Ni₃IrZr₂Si₄ [P-4m2], neutral interstitial H, 40-site supercell
functional: r²SCAN+SOC
density of states within about 0.4 eV of the Fermi level: 0.387 states/eV per atom

Zr₃HfP₄ [Pm-3m]
functional: r2SCAN meta-GGA
lattice constant a: 5.274 Å

Sc₂PS [Pmmn]
functional: DFT (PBEsol)
density of states within about 0.4 eV of the Fermi level: 0.352 states/eV per atom

AlPd₄Ti₃ [Pmma], neutral missing Ti atom (site 3 of 3), 32-site supercell
functional: HSE06 hybrid DFT
density of states within about 0.4 eV of the Fermi level: 0.421 states/eV per atom
spin polarisation near the Fermi level: 23.73 %
net spin moment of the cell: 9.916 μB
largest spin moment on one atom: 1.094 μB

TaNbCo [Fmmm], (110) surface, 6.4 Å film
functional: r2SCAN meta-GGA
mean distance to the nearest neighbour: 2.491 Å
distance between the film's outermost nuclei: 5.279 Å
shortest distance between two atoms: 2.425 Å

L12 NiFe₃ [Pm-3m]
functional: DFT-LDA
net moment: 1.89 μB/atom

InNi₂Pr [Pmma]
functional: r2SCAN meta-GGA
net moment: 0.54 μB/atom

TlKI₂ [R-3m], Cd replacing Tl, 1 out of 7
functional: r2SCAN meta-GGA
substitution energy: 1.49 eV

VHf₂S₄Te₂, Cl replacing S (next to 1 Hf and 2 V) in a sheet, 1 out of 12
functional: HISS
remark: doubtful: this k-mesh is coarse for a metal
work function: 5.95 eV

TaBa₂As₃, film with its surfaces parallel to the (100) planes, slab thickness of about 13 Å, surface indexed in the ordered cell
functional: optPBE-vdW
work function: 2.64 eV

Pb₂AsI [R3m]
functional: r²SCAN+SOC
density of states within about 0.4 eV of the Fermi level: 0.112 states/eV per atom

InSbTe₂ [P2₁/m]
functional: BEEF-vdW
volume: 34.1 Å³/atom

Cd₂SSe [R3m], neutral missing Se atom (site 1 of 4), 48-site supercell
functional: HSE06 hybrid DFT
calculated widest gap near the Fermi level: 1.668 eV
calculated gap between filled and empty levels: 1.668 eV

cubic BAs [F-43m]
functional: DFT (PBEsol)
volume: 13.6 Å³/atom
lab value: volume 13.63 Å³/atom (diffraction)

Hf4S3Se5 [P3m1], P substituting for Se (site 4 of 5), 1 in 20
functional: DFT-LDA
remark: doubtful: the moment doesn't fit the electron count, so bands are partly filled on this k-mesh
net spin moment of the cell: 0.520 μB
largest spin moment on one atom: 0.119 μB

gallium monoxide [Imm2], (110) surface, 5.8-Å-thick slab
functional: HSEsol
work function: 5.16 eV

antimony phosphide [P-1], atomically thin sheet, 4 ML
functional: rVV10
density of states within about 0.2 eV of the Fermi level: 0.159 states/eV per atom

Sn₅PbTe₆ [C2/m], (010) surface, 13.4-Å-thick slab
functional: DFT-LDA
ionization energy: 4.79 eV

rubidium hexafluorozirconate [P-3m1], Cl replacing F, 1 out of 18
functional: DFT-LDA
calculated widest gap near the Fermi level: 5.552 eV
calculated gap between filled and empty levels: 5.552 eV

In₂MgSr₈ [Immm]
functional: PET-OMat-S (machine-learned potential)
remark: without LO-TO splitting
top optical phonon: 148 cm-1

Ti₂HfN₄ [Cmcm], neutral missing N atom (next to 4 Ti), 42-site supercell
functional: HSE06 hybrid DFT
density of states within about 0.4 eV of the Fermi level: 0.073 states/eV per atom

CuAuRh₂Sc₄ [R-3m]
functional: HISS
calculated band gap: 0.00 eV

RbSb₂ [C2/m], (110) surface, 15.9-Å-thick slab
functional: mBEEF
remark: doubtful: it includes the strain energy of another functional's geometry
surface energy: 0.49 J/m2

NiIr₂Ru₃ [P3m1], (11-20) surface, 5.4-Å-thick slab
functional: DFT (PBEsol)
surface energy: 3.52 J/m2

Ag2Al2SSe3 [C2]
functional: r2SCAN meta-GGA
lattice constant a: 12.22 Å
lattice constant b: 5.982 Å
lattice constant c: 5.873 Å

Bi₂La₇SbN₂ [I4/mmm]
functional: r²SCAN+D4
density of states within about 0.4 eV of the Fermi level: 0.724 states/eV per atom

PtSn₃S₃Se₅ [P3m1], In replacing Sn (site 2 of 3), 1 out of 9
functional: SevenNet-l3i5 (machine-learned potential)
remark: doubtful: it includes the strain energy of another functional's geometry
substitution energy: -0.01 eV

NbTe3, Zr substituting for Nb in a sheet, 1 in 8
functional: r2SCAN meta-GGA
work function: 5.00 eV

lanthanum diarsenide [P2₁/c], (001) surface, 20.3-Å-thick slab
functional: BLYP
remark: doubtful: it includes the strain energy of another functional's geometry
surface energy: 0.67 J/m2

RuPtNi2Al4 [P4mm], neutral Al vacancy (next to 6 Al, 4 Ni and 4 Pt), 32-atom cell, from the pure elements
functional: HSE06 hybrid DFT
remark: doubtful: it includes the strain energy of another functional's geometry
defect formation energy: 2.00 eV

niobium(V) oxide [P-1], Co replacing Nb, 1 out of 8
functional: r2SCAN meta-GGA
calculated widest gap near the Fermi level: 0.563 eV
calculated gap between filled and empty levels: 0.340 eV
lab value: undoped Nb2O5 (phase not stated): band gap 3.48 eV

RhBa₂ [P4₂/mnm], neutral Ba interstitial, Ba-rich environment, 24 atoms per supercell
functional: DFT (PBEsol)
defect formation energy: 0.25 eV